DFT results

[DFT-PBE] gallium-I, under uniaxial strain of -1% in the [100] direction: calculated bandgap energy = 0.00 eV [measured: unstrained Ga (Cmce): band gap = 0 eV (a metal, no gap)]
[DFT-PBEsol] PbMgSe2 (R-3m), on the lattice of PbCdSe2: calculated bandgap energy = 0.74 eV
[DFT-r2SCAN] NaNCS (#160): calculated bandgap energy = 4.13 eV
[DFT-PBE] wurtzite magnesium selenide: calculated bandgap energy = 2.55 eV [measured: MgSe (zinc blende, F-43m): band gap = 4.05 eV (300 K)]
[B3LYP] SnSi5 (I-4m2), +3% biaxial strain in the (001) plane: calculated bandgap energy = 1.29 eV
[DFT-PBE] ordered Sc₀.₅In₀.₅N (#115), (001)-plane biaxial strain: -0.5%: calculated bandgap energy = 1.19 eV
[vdW-DF2] antiperovskite Sc₃InC: calculated bandgap energy = 0.00 eV
[DFT (LDA)] rock-salt strontium selenide: calculated bandgap energy = 2.16 eV [measured: band gap = 3.81 eV (NaCl type, single crystal, 2 K, indirect, X conduction band to Gamma valence band)]
[DFT (LDA)] wurtzite InN (P63mc), at 3 GPa: calculated bandgap energy = 0.00 eV [measured: InN (P63mc) at ambient pressure: band gap = 0.7 eV (approximate)]
[WC] CsCl-type PdIn: calculated bandgap energy = 0.00 eV [measured: band gap = 0 eV (B2, a metal, no gap)]
[DFT-HSE06] altaite (lead telluride): calculated bandgap energy = 1.12 eV [measured: band gap = 0.3 eV (approximate)]
[DFT-PBEsol] LuTlSe₂ (#166): calculated bandgap energy = 0.77 eV